DFT results

Task: estimate the DFT (r2SCAN) result for PaFe3B (Pm-3m).
Answer: unscreened plasma energy of free electrons 3.55 eV, lowest plasmon 15.45 eV, sunlight absorbed by an opaque piece 47 %, daylight through a 10 nm film 17 % and mean interband ε2 from 800 to 2500 nm 21

Task: estimate the hybrid DFT (HSE06) result for O$_4$TaV (No. 12).
Answer: calculated least direct gap 3.16 eV and calculated band gap with spin-orbit coupling 3.13 eV

Q: What does hybrid DFT (HSE06) give for C$_{12}$H$_{10}$Br$_2$FeN$_2$O$_6$ (No. 14)?
A: The calculated least direct gap is 2.25 eV.

Task: estimate the r2SCAN+rVV10 shifted to the HSE06 gap result for BiK$_2$Li (No. 63).
Answer: calculated onset above band gap 0.25 eV, onset of direct absorption at 10 per μm 2.05 eV, direct absorption at 589 nm 11 per μm and efficiency of an ideal solar cell 0.5 μm thick by direct absorption 23.1 %

Task: estimate the r2SCAN+U result for CoMg$_{14}$O$_{16}$V (No. 47).
Answer: electrons per atom (filled shells, Co 3d) 7.2, band centre from the valence band top (filled shells, Co 3d) -4.47 eV, electrons per atom (filled shells, V 3d) 3.6, band centre from the valence band top (filled shells, V 3d) -1.16 eV, electrons per atom (filled shells, O 2p) 5.5 and band centre from the valence band top (filled shells, O 2p) -4.97 eV

Measurements on BaMoO4 (I41/a) find a band gap of 4.43 eV (Urbach fit of absorption edge).
Q: What does hybrid DFT (HSE06) give for BaMoO4 (Pnma)?
A: The calculated band gap is 5.89 eV.

Q: What does DFT (r2SCAN) give for GaIn$_2$Pd$_4$Y (No. 166)?
A: The volume is 17.8 Å³ per atom.

Task: estimate the DFT (r2SCAN) result for La$_2$NO (No. 166).
Answer: volume 17.8 Å³ per atom

In the lab, TlBiSe2 (R-3m) shows a bulk modulus of 35.1 GPa (powder, equation of state under pressure).
Task: estimate the r2SCAN+rVV10 result for TlBiSe2 (R-3m).
Answer: shear modulus 22.8 GPa, Young's modulus 58.1 GPa, Poisson ratio 0.28, density 8.05 g/cm³, hydrostatic bulk modulus 42.9 GPa and universal anisotropy index 2.1

Q: What does r2SCAN+rVV10 give for Au$_4$Sb$_2$Sr$_3$ (No. 12)?
A: The mean Bader charge (Sr) is 1.46 e, the mean Bader charge (Au) is -0.81 e and the mean Bader charge (Sb) is -0.57 e.

Q: What does r2SCAN+U give for BaC$_2$FeO$_6$ (No. 2)?
A: The elastic constant (C44) is 18.0 GPa, the elastic constant (C55) is 19.4 GPa, the elastic constant (C66) is 45.4 GPa, the elastic constant (C14) is 13.7 GPa, the elastic constant (C15) is 6.9 GPa and the elastic constant (C16) is 2.3 GPa.

Task: estimate the r2SCAN+U result for F$_6$FeTl$_2$ (No. 2).
Answer: mean Bader charge (Tl) 1.17 e, mean Bader charge (Fe) 2.12 e and mean Bader charge (F) -0.74 e

Q: What does DFT (r2SCAN) give for Ca3PdAg (P21/c)?
A: The plasma frequency is 2.76 eV, the rms Fermi velocity is 3.87 ×10⁵ m/s, the resistivity times mean free path is 26.6 ×10⁻¹⁶ Ω m², the lowest plasma frequency is 2.45 eV, the highest plasma frequency is 2.92 eV and the resistivity times mean free path along best axis is 23.8 ×10⁻¹⁶ Ω m².

Task: estimate the r2SCAN+U result for Co$_2$Cs$_3$F$_9$ (No. 15).
Answer: electron density of states mass 22 m_e, effective density of conduction states at 300 K 2.6e+21 per cm³, distance to the next conduction band of its spin 0.00 eV, distance to the conduction bottom of the other spin 4.61 eV, hole mass 46 m_e and hole density of states mass 16 m_e

Task: estimate the r2SCAN+rVV10 result for C8H12ClCu (P-1).
Answer: bulk over shear modulus 2.18, longitudinal sound speed 3.15 km/s, transverse sound speed 1.68 km/s, mean sound speed 1.87 km/s, Debye temperature 266 K and minimum lattice thermal conductivity 0.82 W/(m K)

Task: estimate the DFT (r2SCAN) result for Ba6Sr7 (R-3m).
Answer: formation energy 0.01 eV per atom

Task: estimate the r2SCAN+U result for Cr$_4$F$_{11}$O (No. 3).
Answer: other spins edge below the valence band top 2.04 eV and other spins edge above the conduction band bottom 2.33 eV

Q: What does DFT (r2SCAN) give for BaY2PtO5 (P4/mbm)?
A: The mean Bader basin volume (Ba) is 22.0 Å³, the mean Bader basin volume (Y) is 12.0 Å³, the mean Bader basin volume (Pt) is 18.0 Å³ and the mean Bader basin volume (O) is 12.4 Å³.

Task: estimate the r2SCAN+rVV10 result for Ce$_2$MnNa$_3$Se$_6$ (No. 12).
Answer: magnetic moment 0.00 μB per atom

Task: estimate the DFT (r2SCAN) result for Mn$_3$P$_2$Rh (No. 26).
Answer: magnetisation 0.63 T and spin polarisation at Fermi level 18 %

Task: estimate the r2SCAN+rVV10 shifted to the HSE06 gap result for C$_{22}$H$_{29}$BO$_4$ (No. 1).
Answer: refractive index at long wavelengths 1.69, electronic permittivity 2.86, refractive index at 589 nm 1.73, birefringence at long wavelengths 0.256, birefringence at 589 nm 0.307 and Abbe number 22

Task: estimate the r2SCAN+U result for B$_2$MgMn$_2$O$_6$ (No. 146).
Answer: shear modulus 57.4 GPa, Young's modulus 151 GPa, Poisson ratio 0.31, density 3.80 g/cm³, hydrostatic bulk modulus 128 GPa and universal anisotropy index 2.1

Task: estimate the r2SCAN+U result for Cl$_6$In$_2$LiNp (No. 12).
Answer: sizes of spin moments (with spin-orbit coupling, Np) 3.56 μB and net spin moment (with spin-orbit coupling) 3.88 μB per formula unit

Task: estimate the DFT (r2SCAN) result for Er$_3$FeSi$_3$ (No. 12).
Answer: electrons per atom (filled shells, Er 5d) 2.2, band centre from the Fermi level (filled shells, Er 5d) -2.27 eV, electrons per atom (filled shells, Fe 3d) 6.8, band centre from the Fermi level (filled shells, Fe 3d) -2.30 eV, electrons per atom (filled shells, Si 3p) 3.0 and band centre from the Fermi level (filled shells, Si 3p) -2.88 eV